compound	space group	case	theory	remark	result	measured
InSb(P2O7)2	Pna21	(001) surface	r²SCAN	may be polar	E_surf 1.05 J/m^2	-
Mn2Sc2O7	Fd-3m	-	r²SCAN	-	site magnetic moment (max.) 2.54 μ_B; volume magnetization μ_0M 0.64 T; E(lowest non-FM order) − E(FM) 1 meV per magnetic atom	-
FeSn2	P6_222, hexagonal	-	r²SCAN	-	ρ_calc 8.28 g/cm³; ΔE vs. competing phases 154 meV atom⁻¹; atomisation energy per atom 3.57 eV per atom; density of states at the Fermi level 0.42 per eV per atom	-
NiAuGe2	P-3m1, trigonal	-	the Boltzmann equation for a metal (on r²SCAN's electron-phonon coupling, with PBEsol's spin-orbit correction)	-	conduction-electron mean free path at 300 K calculated with r2SCAN plus any correction for spin-orbit interaction 5.6 nm; r2SCAN electron-phonon resistivity at 300 K, SOC-corrected where applicable 21.23 μΩ-cm; ρ(300 K) for 8 nm × 8 nm wire (r2SCAN, SOC-corrected where applicable) 27.6 μΩ-cm; Drude scattering time τ at 300 K 6.1 fs; r2SCAN electrical resistivity anisotropy ratio (max/min, including any SOC correction) 2.22; r2SCAN electron-phonon resistivity at 300 K in the lowest-resistivity direction, including any SOC correction 17.34 μΩ-cm	-
B33 ZrNi	Cmcm	-	r²SCAN	-	volume per atom 16.5 Å³/atom	volume 16.65 Å³/atom (diffraction)
GdFe2Si2	I4/mmm, tetragonal	-	r²SCAN	-	ρ_calc 6.84 g/cm³; ΔE vs. competing phases -49 meV atom⁻¹; atomisation energy per atom 5.08 eV per atom; density of states at the Fermi level 0.27 per eV per atom	-
FeB-type MnB	Pnma	-	r²SCAN	-	ratio of the second-largest to the largest principal plasma energy 1; total solar absorptance of a smooth, flat surface 42 %; visible light transmission (VLT) at 10 nm film thickness 19 %; plasmonic figure of merit −ε′/ε″ at 633 nm 0.00; 633 nm reflectivity 59 %; reflectance difference between polarizations at 633 nm 13 points	-
NbMn3Ni12	P4/mmm	-	r²SCAN+DMFT at 600 K with a fixed double counting, paramagnetic, with an assumed rate for phonons	-	DMFT-calculated specific electrical resistance at 600 K 123 μΩ-cm; thermopower at 600 K from DMFT 27.9 μV/K	-
VSbO5	C2/c, monoclinic	-	r²SCAN+U	-	volume per atom 14.4 Å³/atom	-
GdIr2Si2(001)	P4/nmm, tetragonal	-	r²SCAN+rVV10	-	E_surf 2.06 J/m^2	-
Cs2Zn3S4(001)	Ibam, orthorhombic	-	r²SCAN	-	valence band maximum below the vacuum level 2.65 eV	-
CsSmMnSe3	Cmcm, orthorhombic	-	r²SCAN	4f levels left out	theoretical bandgap 2.07 eV	-
LiMnCl3	C2/m	-	r²SCAN+U+rVV10	-	bulk modulus 29 GPa	-
HfS3	P21/m	-	r²SCAN+rVV10	-	BTE-calculated LTC along the a axis at 300 K using r2SCAN 11.24 W/(m K); phonon thermal conductivity along b at 300 K from r²SCAN Boltzmann transport calculations 24.41 W/(m K); lattice contribution to the c-axis thermal conductivity at 300 K from Boltzmann transport theory at the r2SCAN level 1.76 W/(m K); mean free path above which phonons carry half of the heat at 300 K (Boltzmann transport, r²SCAN) 96.7 nm; isotropic average of the lattice thermal conductivity tensor at 300 K without isotopic disorder (phonon Boltzmann equation, r2SCAN meta-GGA) 12.53 W/(m K); τ_4ph⁻¹/τ_tot⁻¹ for heat-carrying modes (r2SCAN-BTE, T = 300 K) 8.0 %	-
orthorhombic TmGaO3	-	-	r²SCAN	4f moments left out	magnetization M 0.00 Bohr magnetons per atom	-
CsRb2LuTe3	C2/m	(11-1) surface	r²SCAN	-	valence band maximum below the vacuum level 4.08 eV	-
TiNbAlC	P6_3mc, hexagonal	spin-orbit: if heavy	r²SCAN	-	r2SCAN logarithmically averaged phonon energy ħω_log, with the spin-orbit coupling correction if any 30.7 meV; product λ⟨ω²⟩ of EPC constant and mean square phonon frequency in r2SCAN, with any SOC correction 344 meV²	-
Li2CoGeO4	Pc, monoclinic	-	r²SCAN+U, with HSE06's ε∞	-	maximum longitudinal piezoelectric voltage coefficient 131.0 mV m/N; max. k_t² 8.9 %; k²_max (thickness-shear mode) 10.7 %; maximum energy harvesting figure of merit e31,f²/ε 8.0 GPa	-
delafossite AgGaO2	R-3m, rhombohedral	-	HSE	-	κ_L along a at 300 K (HSE06, BTE) 19.04 W/(m K); bb component of the lattice thermal conductivity tensor at 300 K (BTE with HSE06 force constants) 19.04 W/(m K); κ_L,c (300 K, BTE, HSE06) 28.43 W/(m K); phonon MFP at 50% of cumulative κ_L at 300 K from the HSE06 Boltzmann transport equation 44.5 nm; mean lattice contribution to the thermal conductivity at 300 K with all elements monoisotopic (Boltzmann equation, HSE06) 22.45 W/(m K); relative contribution of four-phonon processes to the scattering of heat-carrying modes at 300 K, from the Boltzmann transport equation with HSE06 14.2 %	-
Co4Ni7Cu(01-14)	P-3m1, trigonal	-	r²SCAN	-	workfunction 4.96 eV	-
tetragonal WSi2	I4/mmm, tetragonal	-	r²SCAN, from the Fermi surface	-	mean free-carrier plasma frequency ω_pl 2.73 eV	plasma energy 1.7 eV (in the basal plane, optical)
BaAg2SnS4	I222, orthorhombic	-	HSE	-	theoretical minimum direct energy gap 1.87 eV	-
Cd3V2O8	C2/m, monoclinic	-	r²SCAN+U	-	magnetization M 0.00 Bohr magnetons per atom	-
Ca3In2O6	Pbam, orthorhombic	-	r²SCAN	-	ρ_calc 5.08 g/cm³; ΔE vs. competing phases 28 meV atom⁻¹; atomisation energy per atom 5.14 eV per atom	-